First-principles data

| formula | space group | system | method | remark | result | lab value |
|---|---|---|---|---|---|---|
| InCu7O4 | P2/m | neutral interstitial hydrogen (H_i), 24-atom cell, from the pure elements | GGA-PBE | - | formation energy E_f 0.7 eV | - |
| TiAl | P-6m2 | (11-20) surface, 5.7 Å film | GGA-PBEsol | - | γ_surf 1.6 J/m² | - |
| MgAg2Cd(110) slab | Fm-3m | 4.7 Å film | GGA-PBEsol | doubtful | density of states within about 0.2 eV of the Fermi energy 0.484 states/eV per atom | - |
| wurtzite GaP | P63mc | neutral Ga vacancy, 36-atom cell, Ga-rich | GGA-PBE | doubtful: it includes the strain energy of another functional's geometry | formation energy E_f 3.8 eV | - |
| CuAu-ordered GaAlAs2 | - | selenium incorporated on the arsenic sublattice (Se_As), 1 in 16 | revPBE+D3 | doubtful: it includes the strain energy of another functional's geometry | substitution energy 0.4 eV | - |
| LuTlAsCl | R3m | - | SevenNet-0+D3(BJ) (machine-learned potential) | - | mean atomic volume 27 Å³/atom | - |
| rock-salt NaBr | Fm-3m | - | TPSS | - | GH 11.24 GPa; polycrystalline Young's modulus (Hill) 27.96 GPa; C11 37.82 GPa; C12 8.36 GPa; C44 9.37 GPa; VRH Poisson's ratio 0.244 | shear modulus 11 GPa (cubic, 293 K, polycrystal average from single-crystal data), Young's modulus 28 GPa (cubic, polycrystal, 293 K), C11 39.65 GPa (300 K), C12 10.13 GPa (single crystal, 298 K), C44 9.98 GPa (cubic, single crystal, 300 K), Poisson's ratio 0.26 (cubic, 293 K, polycrystal average from single-crystal data) |
| Al3GaPAs2Sb | Cm | - | HSEsol | doubtful: it includes the strain energy of another functional's geometry | alloy formation enthalpy from the Cm parent compounds Ga4PAs2Sb and Al4PAs2Sb 1.311 meV per atom | - |
| θ-Al2Cu | - | - | GGA-PBE | - | cell length a 6.063 Å; c lattice constant 4.893 Å; crystallographic density Dx 4.339 g/cm³; mean nearest-neighbour (NN) spacing 2.542 Å; shortest nearest-neighbor distance 2.447 Å | a = 6.063, c = 4.872 Å (CuAl2 type (tI12)), density 4.357 g/cm³ (C16) |
| W2TiSnS8 | C2/m | - | GGA-PBEsol | - | density of states within about 0.4 eV of the Fermi energy 0.403 states/eV per atom | - |
| KCl | - | thin (110)-oriented layer, about 9 Å thick | GGA-PBEsol | - | conduction band minimum below the vacuum level 1.4 eV | - |
| TaMoSe3Te | P3m1 | neutral selenium vacancy (V_Se) (site 2 of 3), 24-atom cell | rVV10 | doubtful: the average over energy may be far from the value at the Fermi level itself, and can even change the other way | density of states within about 0.4 eV of the Fermi energy 0.501 states/eV per atom | - |
| HfPdSi | Pnma | - | CHGNet 0.3.0 (machine-learned potential) | - | mean atomic volume 16 Å³/atom | volume 16.05 Å³/atom (diffraction) |
| B33 ZrNi | Cmcm | Hf substituting for Zr, 1 in 12 | MACE-MPA-0 (machine-learned potential) | - | substitution energy -0.1 eV | - |
| ZnSiN2 | P3m1 | neutral zinc vacancy (V_Zn), under -0.75% of biaxial strain in the (0001) plane (on the ordered crystal's own axes), 36-atom cell | GGA-PBEsol | doubtful | total magnetic moment per cell 0.220 Bohr magnetons; maximum site-projected spin moment 0.046 Bohr magnetons | - |
| MgFeF4(100) slab | Cmmm | 13.3 Å film | r²SCAN | - | VBM depth below vacuum 4.9 eV | - |
| Pt | Fm-3m | - | SCAN | - | mean atomic volume 15 Å³/atom | volume 15.09 Å³/atom (diffraction) |
| AlInP2 | P-4m2 | - | GFN1-xTB (tight binding) | - | mean atomic volume 24 Å³/atom | - |
| B4P2AsBi | Pmm2 | - | r²SCAN | - | cell length a 3.395 Å; length of lattice vector b 6.808 Å; c lattice constant 4.854 Å; crystallographic density Dx 5.759 g/cm³; mean nearest-neighbour (NN) spacing 2.043 Å; average nearest-neighbor distance around Bi (CN = 4) 2.283 Å | - |
| InAlO3 | Cm | - | MACE-MPA-0+D3(BJ) (machine-learned potential) | - | E_form -2.4 eV/atom | - |
| MoReS2Te2 | Imm2 | indium incorporated on the molybdenum sublattice (In_Mo), 1 in 4 | r²SCAN | - | substitution energy 1.6 eV | - |
| BiSb3Se3Te3 | Cm | Zn substituting for Sb (site 1 of 3), 1 in 9 | PBE+D3(BJ) | - | substitution energy 0.3 eV | - |
| YSc2InN4 | I-4m2 | - | GGA-PBEsol | - | cell length a 4.628 Å; c lattice constant 9.241 Å; crystallographic density Dx 5.867 g/cm³; mean nearest-neighbour (NN) spacing 2.241 Å; shortest nearest-neighbor distance 2.199 Å | - |
| PbSnGeTe4 | R3m | - | rev-vdW-DF2 | - | mean atomic volume 31 Å³/atom | - |
| TiSnSe4 | Pmn2_1 | isolated sheet, 2 layers | r²SCAN | - | work function 6.0 eV | - |
| ScCu2N2I | P-6m2 | neutral scandium vacancy (V_Sc), 24-atom cell | r²SCAN | - | mean outward relaxation of the nearest neighbours around the defect 0.171 Å; largest atomic shift in the host crystal 0.596 Å | - |
| TiTa2Nb2N5 | C2/m | O substituting for N (next to 2 Nb, 3 Ta and 1 Ti), 5% O | GGA-PBEsol | - | density of states within about 0.4 eV of the Fermi energy 0.362 states/eV per atom | - |
| WAu3 | Fm-3m | - | PET-OMat-S (machine-learned potential) | - | mean atomic volume 17 Å³/atom | - |
| CdZnTe2(11-20) slab | P3m1 | 9.0 Å film | GGA-PBE | - | mean nearest-neighbour (NN) spacing 2.686 Å; film thickness measured between the outermost atomic centers 7.496 Å; shortest nearest-neighbor distance 2.610 Å | - |
| Mg4SiGe | R-3m | - | MS2 | - | computed energy band gap 0.4 eV | - |
| InGaSSe | R3m | sheet, 1 layer | GGA-PBE | doubtful: it includes the strain energy of another functional's geometry | E_form -0.6 eV/atom | - |
| H4NF | P63mc | neutral H vacancy (site 1 of 2), 36-atom cell | GGA-PBE | - | total magnetic moment per cell 1.001 Bohr magnetons; maximum site-projected spin moment 0.588 Bohr magnetons | - |